DFT results

With PET-OMat-S (machine-learned potential), we obtain for Pt₅NiGe₃ (Amm2) a volume of 15.3 Å³ per atom.

With HSE06, we obtain for TlSe-type InGaSe₂ (+2.4% biaxial strain in the (001) plane) a calculated smallest direct gap of 0.471 eV, an energy relative to the unstrained cell of 4.842 meV/atom and a mean in-plane stress, positive in tension of 1.177 GPa.

Calculations on La₃Mg₄Tb (P4/mmm) with HSEsol yield a volume of 29.9 Å³ per atom.

With PET-MAD-S 1.6 (machine-learned potential), we obtain for Rb₂SiF₆ (rubidium hexafluorosilicate) (Fm3̄m) a volume of 16.5 Å³ per atom.

Calculations on MoAlO2 (R-3m) with HSE06 (remark: doubtful: it includes the strain energy of another functional's geometry) yield a formation energy of -1.54 eV per atom.

Experiment gives ZnS (β, F-43m) a band gap of 3.6 eV (0 K). With r2SCAN+rVV10, we obtain for 15R-zinc sulfide a calculated smallest direct gap of 2.723 eV.

With HSE06, we obtain for YFeIn₅ (P4/mmm) a volume of 23.3 Å³ per atom.

Experiment gives V3Pb (Pm-3n) a volume of 15.04 Å³/atom (diffraction). Calculations on A15 V₃Pb with PBEsol yield a volume of 15.2 Å³ per atom.

Calculations on PdS2Br6 (P-1) with rVV10 (remark: doubtful) yield an electron effective mass of 1.31 electron masses.

With HSE06, we obtain for TiNbNi₂Al₄ (Pmm2) a formation energy of -0.38 eV per atom.

With PBEsol, we obtain for Mo₆SnPb (Pm3̄) a formation energy of 0.20 eV per atom.

In experiments on ScSb (Fm-3m), the volume is 25.14 Å³/atom (diffraction). Calculations on rock-salt scandium antimonide (Fm3̄m) with LDA yield a volume of 23.6 Å³ per atom.

With MACE-MPA-0 (machine-learned potential), we obtain for TaFeAgO₆ (P312) a shear modulus (Hill average) of 14.53 GPa, a Young's modulus (Hill average) of 41.52 GPa, an elastic constant C11 of 172.0 GPa, an elastic constant C12 of 107.2 GPa, an elastic constant C13 of 61.57 GPa and an elastic constant C33 of 112.6 GPa.

Calculations on In₂GaP₂As (Cm) with r2SCAN yield a bulk modulus of 69 GPa.

Calculations on Y₅Ti₃N₈ (R3̄m) (-0.8% uniaxial strain along [1-100]) with AM05 yield a density of states within about 0.4 eV of the Fermi level of 0.279 states/eV per atom.

With PBEsol, we obtain for PbZn₄Se₅ (I4/mmm) a density of states within about 0.2 eV of the Fermi level of 0.175 states/eV per atom.

With r2SCAN, we obtain for Ca4SnTe5 (I4/mmm) (at 6 GPa) a hole mass (harmonic mean over directions) of 0.068 m_e.

With PBEsol, we obtain for Mn5Al2 (R-3m) (remark: doubtful) a volume of 11.3 Å³ per atom.

Calculations on Ni₂AuIn (P4/mmm) with PET-OMat-S (machine-learned potential) yield a volume of 14.9 Å³ per atom.

Calculations on SrAg₂IrF₈ (P2/m) (on the lattice of BaAg2IrF8) with LDA (remark: doubtful: the smearing may have much effect on the result) yield a spin polarisation near the Fermi level of -5.84 % and a largest spin moment on one atom of 0.139 μB.

With BEEF-vdW, we obtain for Ru9Co (P-6m2) a density of states within about 0.2 eV of the Fermi level of 0.941 states/eV per atom, a spin polarisation near the Fermi level of -5.30 % and a largest spin moment on one atom of 1.404 μB.

Calculations on Co₇Ni₂Cu (P3m1) (at 12 GPa) with PBEsol yield a lattice constant a of 2.418 Å, a lattice constant c of 19.68 Å, a density of 9.891 g/cm³, a mean distance to the nearest neighbour of 2.386 Å, a shortest distance from Cu to its first shell of neighbours of 2.418 Å and a longest distance from Cu to its first shell of neighbours of 2.480 Å.

With r2SCAN, we obtain for CoNi3Al2 (Pmmm) (spins parallel) a largest spin moment on one atom of 1.872 μB.

With PBEsol, we obtain for KBaP (F4̄3m) a Poisson's ratio (Hill average) of 0.297, a longitudinal speed of sound in a polycrystal of 3.647 km/s, a transverse speed of sound in a polycrystal of 1.960 km/s and an elastic Debye temperature of 197.9 K.